## sinoite (disilicon dinitride oxide), N–N complex (N_O–N_O), energetically preferred configuration in each charge state
DFT (r2SCAN) results
remark: one charge would lose its carrier to a band; not checked against measurements
(+/2+) thermodynamic transition level above the valence band edge: -0.40 eV
∂(ε(+2/+1) − E_VBM)/∂P: 2 meV/GPa
pressure coefficient of EC − ε(+2/+1): 64 meV/GPa

## 2H-tungsten(IV) selenide, vacancy–O complex (V_W–O_Se), 2H polytype, at the measured lattice, charge -1, Cs symmetry, local vibrational mode: the 2nd highest of 4, an asymmetric W-O-W stretch
DFT (PBEsol) results
remark: the ground state's spin is unsure
ω_harm: 469 cm⁻¹

## the aqueous cleavage of the Si-O bond of SiH(CH3)2-OSiH3 (a cluster model of a silylated oxide or low-k film) by water (helped by H3PO4), 3 further explicit waters, etchant at 1 mol/L, associative path
PBE0-D3(BJ)/SMD//B3LYP-D4 results
remark: this method missed its lab check; the change with temperature is unreliable
log10 k (Eyring, per bond, k in s⁻¹, 80 °C, 1 M etchant): -2.6
log10 k (Eyring, per bond, k in s⁻¹, 160 °C, 1 M etchant): -1.6

## second reaction intermediate of aqueous-phase cleavage of Si(OSiH3)(OH)F-OSiH3, a SiO2 cluster model, at the Si-O bond by H3PO4 accompanied by H3O⁺, 3 further explicit waters, etchant at 1 mol/L, its parts already together, associative path; at this point: adduct
B3LYP-D4/C-PCM results
internuclear distance of the scissile Si–O bond to the leaving group: 1.981 Å

## V_S near the a-HfO2/1L-MoS2 interface, 1.5 Å into the monolayer MoS2 from interface 2, total charge +1, reaction: H in the S vacancy → the vacancy + H on a nearby anion
r2SCAN+rVV10 results
remark: one path at one site in one model; the products have a lower arrangement; only H's modes are counted; not checked against measurements
zero-point vibrational energy (ZPVE) correction to the forward barrier height, with H: 0.012 eV
forward-barrier shift from zero-point motion with deuterium: 0.008 eV
ΔZPE of the reverse barrier with hydrogen: -0.118 eV
ZPE(transition state) − ZPE(final state) for deuterium: -0.083 eV
change in reaction energy due to zero-point energy, for hydrogen: 0.130 eV
ZPE(final state) − ZPE(initial state), D isotope: 0.092 eV

## Si3N4 on polar-face GaN, N atom (bonded to 2 Si at 1.72 to 1.77 Å and 1 Ga at 1.97 Å; 0.0 Å from the defect's centre; 1.3 Å into the amorphous Si3N4 from the interface at the Ga face (0001) of GaN) at an N dangling bond (backed by two Si and one Ga) (charge -1; 1.3 Å into the amorphous Si3N4 from the interface at the Ga face (0001) of GaN) in a stack
HSE06 ΔSCF results
remark: atoms' shifts narrowly missed their lab check; one small model of the interface; includes this model's interface dipole
N 1s XPS peak shift towards higher binding energy from the mean peak position inside defect-free GaN: -0.71 eV

## pristine β-Si3N4(10-10), O atom (bonded to 2 H, and to Si of the surface) of intact adsorbed H2O, surface coverage 0.76 nm⁻²
r2SCAN ΔSCF on r2SCAN+rVV10 geometries results
remark: not checked against measurements
initial-state O 1s chemical shift referenced to O bonded to 2 H atoms in the free H2O molecule: 5.10 eV

## Si(100)-(2×1), with one Cl on each dimer atom, etch step (*Si)SiCl3 + H2O(g) → *SiH + SiCl3(OH)(g) (H2O breaking the last Si-Si back bond; once the site has reacted with 2 Cl2), 1.18 nm² cell
rev-vdW-DF2//r2SCAN+rVV10 results
remark: r2SCAN+rVV10 missed its lab check on barriers; includes the strain of a crowded layer; may include the relief of strain in an etched pit; the saddle covers only part of the step; the saddle may be that of another motion
Ea,rev (from adsorbed products): 3.51 eV

## monoclinic gallium sesquioxide, O–Zr complex (O_i–Zr_Ga), energetically preferred configuration in each charge state
DD-r2SCAN results
remark: not checked against measurements
minimum eigenvalue of the elastic dipole tensor P(q = +1), electron chemical potential at the VBM (positive for a defect that expands the host): 15.4 eV
middle principal elastic dipole moment at charge +1, Fermi level at VBM (sign convention: positive expands the crystal): 19.6 eV
largest principal value of the elastic dipole tensor in charge state +1 with the Fermi level at the VBM (positive for lattice expansion): 22.8 eV

## reaction in water in which HF, acting with H3PO4, cleaves the Si–O bond of a Si(OSiH3)(OH)F-OSiH3 cluster used to model SiO2, 1 M pre-complexed etchant, +3 explicit H2O, associative route
PBE0-D3(BJ)/SMD//B3LYP-D4 results
remark: this method missed its lab check; a structure keeps a stray imaginary mode
Gibbs free energy of the first intermediate (adduct) relative to the separated reactants at 25 °C: 28.9 kJ/mol

## monoclinic hafnium(IV) oxide (P2_1/c, No. 14), Si–Sc complex (Si_Hf–Sc_Hf), charge -1, atom: Si with 4 O at 1.63 to 1.72 Å, part of the defect
PBEsol ΔSCF on r2SCAN geometries results
remark: such values missed their lab check; the frozen core may make Si's shifts 10 to 20% too large
Si 2p XPS chemical shift vs. Si on the Hf site (q = 0): -0.35 eV

## diffusion of the pair of substitutional S and a vacancy on Si sites along the Σ5 (210)[001] symmetric tilt grain boundary in fluorite NiSi2
DFT (r2SCAN) results
remark: not checked against measurements
[001] migration barrier: 1.69 eV
[1-20] migration barrier: 1.69 eV
excess migration barrier over bulk for the easiest direction: 0.13 eV
migration barrier in the easiest direction minus the bulk's, plus the segregation energy: -0.86 eV

## wurtzite GaN (P63mc), Zn on Ga's site next to interstitial F, charge 0, C1 symmetry, local vibrational mode: the 2nd highest of 2, mainly a stretch of Zn-F, in a phonon gap
PBEsol at r2SCAN's lattice results
remark: its lab check passed, but had no case like this; the structure may be metastable in r2SCAN
harmonic vibrational frequency (72-site supercell, single k-point): 389 cm⁻¹

## a-GaZnO (Ga:Zn = 5:1), Ga atom (neighbours O at 1.82, 1.84 and 1.85 Å; H at 1.62 Å; nearest metal Ga at 3.11 Å; 1.62 Å from the defect) at an O vacancy holding one H (charge -1; as H on metal; the missing O was bonded to 3 Ga; nearest metals Ga at 1.8 Å, Ga at 1.8 Å, Ga at 2.5 Å, Ga at 3.4 Å and Ga at 3.7 Å)
DFT (r2SCAN) results
remark: not checked against measurements; a learned potential made the glass; metals trap two of the electrons; without the cell's charged background, about 0.2 eV higher per unit of positive charge; with the core hole its sign may differ
initial-state contribution to the Ga 1s binding energy shift from the average over Ga atoms in the defect-free film: 0.17 eV
change in the atom's initial-state Ga 1s binding energy on introducing the defect: 0.15 eV

## α-quartz GeO2 (P3121), Al on Ge's site next to Al on Ge's site, charge -1, spin 1/2, about C1 symmetry, nucleus: O with 2 Al at 1.83 to 1.84 Å, with the most spin
r2SCAN on HSE06 geometries results
remark: in a test radical the isotropic part was over 25% off the all-electron value
a_iso(¹⁷O): -94.6 MHz
anisotropic part b of the ¹⁷O hyperfine interaction (A∥ = a_iso + 2b): -122 MHz

## B-La codoped zincblende AlN with 4.17% and 4.17% of the cations replaced, respectively, σ = 0, single SQS configuration, Al44B2La2N48
DFT (PBEsol) results
remark: not checked against measurements
energy difference from the wurtzite phase, E − E_wurtzite: 48.7 meV per formula unit

## NiSi (Pnma), C trapped at a vacancy of Si, C next to 5 Ni, including the vacancy's formation, C taken from diamond, removed Si referred to the pure element
DFT (r2SCAN) results
remark: not checked against measurements
dissolution energy neglecting zero-point vibrations: 3.34 eV

## gaseous LaH2(NH2), name: amidodihydridolanthanum
binary-encounter-Bethe (BEB) theory on G0W0 levels//ωB97X-D3(BJ) results
remark: not checked against measurements
total ionization cross section at an incident electron energy of 70 eV: 10.7 Å²
total ionization cross section at an incident electron energy of 100 eV: 10.0 Å²
total ionization cross section at an incident electron energy of 200 eV: 7.57 Å²
total ionization cross section at an incident electron energy of 500 eV: 4.28 Å²
total ionization cross section at an incident electron energy of 1000 eV: 2.56 Å²

## perovskite CaTiO3 with 1 Zn and 2 Ta both substituting for Ti per 8 formula units, minimum-energy configuration among those sampled, fully optimized, P1 symmetry, a ≤ b ≤ c in pseudocubic notation
DFT (LDA) results
remark: not checked against measurements; includes local shifts around the defects
average Ti polar off-centering along a: 0.008 Å
polar displacement parallel to b averaged over titanium sites: 0.000 Å
average c-axis polar displacement of titanium atoms: 0.038 Å

## interfacial F at coincident Ru(0001)/TiN(001), substituting on the most compressed Ru site, one solute atom per 1.01 nm², matched at 16:11 surface cells, rotated by 4.3°, TiN strained by 3.1% and -0.2%
DFT (r2SCAN) results
remark: not checked against measurements; an idealized interface, with no sites tried inside the TiN
E_seg relative to a substitutional site in bulk Ru (negative if bound): -1.20 eV

## zinc-blende SiGe (F-43m), Ni on Si's site, an ordered alloy, charge +1, spin 1/2, about C3v symmetry, nucleus: Ge with 4 Si at 2.40 Å, 6.04 Å from the atom with the most spin, mean of 3 alike
hybrid DFT (HSE06) results
remark: sensitive to the k-mesh
∫(ρ↑ − ρ↓) dV over the atom's Voronoi cell: 0.022 electrons
local s-channel spin population (PAW-sphere projection): 0.002 electrons
integrated p spin density inside the atomic PAW sphere: 0.013 electrons
d-orbital spin population in the atom's PAW sphere: 0.001 electrons

## amorphous GeSe2, one Cl2 molecule, at one cell's lowest site, centred 3.35 Å from the nearest atom of the undisturbed glass, closest contact Cl to Se 2.66 Å, at rest
r2SCAN+rVV10 results
remark: a learned potential made the glass; for the intact gas, which may also react with the glass; the gas is partly an ion, which semilocal DFT favours
overall charge on the molecule by Bader partitioning: -0.36 e
intramolecular bond distance: 2.143 Å
largest single-atom displacement of the glass network: 0.28 Å
host strain energy: 0.13 eV

## orthorhombic zirconium(IV) oxide (Pca2_1, No. 29), polar orthorhombic structure, axes b < c < a
DFT (r2SCAN) results
cell length a: 5.286 Å
unit-cell parameter b: 5.073 Å
lattice constant c: 5.098 Å
experiment: a = 5.26, b = 5.068, c = 5.077 Å (diffraction, on the paper's own axes)

## cubic cadmium(II) selenide (F-43m, No. 216), (111) cleavage, interlayer spacing 2.65 Å at the cut, Cd termination on one face and Se on the other
DFT (r2SCAN) results
traction at a rigid opening displacement of 0.15 Å: 5.70 GPa
traction at a rigid opening displacement of 0.3 Å: 8.72 GPa
traction at a rigid opening displacement of 0.45 Å: 10.1 GPa
traction at a rigid opening displacement of 0.6 Å: 10.5 GPa
traction at a rigid opening displacement of 0.8 Å: 10.1 GPa
traction at a rigid opening displacement of 1.05 Å: 9.05 GPa